DFT results

formula & space group & functional & result & experimental value \\
\hline
Na3Li3Ti2F12 & P-1 & r²SCAN+U & magnetization 0.098 T & - \\
Ag5Mg3F12 & P-62m & DFT-r2SCAN & magnetization 0.044 T; spin polarization at the Fermi level -71 % & - \\
Rb$_{2}$LiPuBr$_{6}$ & P2$_{1}$/c, no. 14 & r²SCAN+rVV10 & magnetization 0.18 T & - \\
Ti$_{3}$VFe$_{8}$ & R3m, no. 160 & DFT-r2SCAN & magnetization 0.92 T; spin polarization at the Fermi level -23 % & - \\
TaNbVMo & Imm2, no. 44 & DFT-r2SCAN & magnetization 0.098 T; spin polarization at the Fermi level -13 % & - \\
Fr$_{2}$AgPuBr$_{6}$ & Fm$\bar{3}$m, no. 225 & r²SCAN+U & magnetization 0.16 T & - \\
BaCo$_{2}$(AsO$_{4}$)$_{2}$ & R$\bar{3}$, no. 148 & r²SCAN+U & magnetization 0.41 T & - \\
TiFe3Ni12 & P4/mmm & DFT-r2SCAN & magnetization 1.08 T; spin polarization at the Fermi level -61 % & - \\
Y$_{3}$Ir & Cmcm, no. 63 & DFT-r2SCAN & magnetization 0.036 T; spin polarization at the Fermi level 9 % & - \\
La$_{3}$Pd$_{6}$Al$_{2}$ & Im$\bar{3}$m, no. 229 & DFT-r2SCAN & magnetization 0.067 T; spin polarization at the Fermi level 21 % & - \\
TlBaCeBr$_{6}$ & P$\bar{3}$1c, no. 163 & r²SCAN+U & magnetization 0.031 T & - \\
Fe3Pd12Zn & P4/mmm & DFT-r2SCAN & magnetization 0.69 T; spin polarization at the Fermi level -50 % & - \\
TlCaTiCl$_{6}$ & C2/c, no. 15 & r²SCAN+U+rVV10 & magnetization 0.044 T & - \\
(O2)Zn2F5 & Cmmm & DFT-r2SCAN & magnetization 0.11 T; spin polarization at the Fermi level 84 % & - \\
CsLiPuCl$_{5}$ & C2/c, no. 15 & r²SCAN+U & magnetization 0.22 T & - \\
Ba$_{3}$Gd$_{2}$O$_{7}$ & I4/mmm, no. 139 & DFT-r2SCAN & magnetization 0.65 T; spin polarization at the Fermi level 100 % & - \\
Rb$_{3}$BiU$_{3}$Se$_{8}$ & R$\bar{3}$m, no. 166 & r²SCAN+rVV10 & magnetization 0.19 T; spin polarization at the Fermi level 100 % & - \\
Ni$_{5}$O$_{4}$(AsO$_{4}$)$_{2}$ & C2, no. 5 & r²SCAN+U & magnetization 0.12 T & - \\
KNa2UBr6 & R3 & r²SCAN+U & magnetization 0.10 T & - \\
Rb$_{2}$CrU$_{3}$O$_{12}$ & R$\bar{3}$m, no. 166 & r²SCAN+U & magnetization 0.075 T & - \\
TiNbFe4 & P-3m1 & DFT-r2SCAN & magnetization 1.15 T; spin polarization at the Fermi level 31 % & - \\
VFe$_{3}$Ga & Cmcm, no. 63 & DFT-r2SCAN & magnetization 1.12 T; spin polarization at the Fermi level -21 % & - \\
orthorhombic cerium gallate & Pnma & r²SCAN+U & magnetization 0.20 T & - \\
Ti6RuAs2 & P-62m & DFT-r2SCAN & magnetization 0.11 T; spin polarization at the Fermi level -10 % & - \\
CePtCd & P$\bar{6}$2m, no. 189 & DFT-r2SCAN & magnetization 0.19 T; spin polarization at the Fermi level 32 % & - \\
Fe$_{2}$Ni$_{9}$Ag & P4/mmm, no. 123 & DFT-r2SCAN & magnetization 1.07 T; spin polarization at the Fermi level -55 % & - \\
RbUF5 & P21/c & r²SCAN+U & magnetization 0.20 T & - \\
MnFeS2 & P-4m2 & r²SCAN+rVV10 & magnetization 0.15 T & - \\
Y3ScGa2 & Ibam & DFT-r2SCAN & magnetization 0.18 T; spin polarization at the Fermi level 69 % & - \\
CrSiTe$_{3}$ & R$\bar{3}$, no. 148 & r²SCAN+rVV10 & magnetization 0.25 T & saturation moment per atom 0.6 μB (layered van der Waals honeycomb, single crystal, 2 K, isothermal magnetization) \\
Sc2Ti2Ge2C & I4/mmm & DFT-r2SCAN & magnetization 0.16 T; spin polarization at the Fermi level 11 % & - \\
Ti$_{7}$V$_{6}$ & R$\bar{3}$m, no. 166 & DFT-r2SCAN & magnetization 0.25 T; spin polarization at the Fermi level -30 % & - \\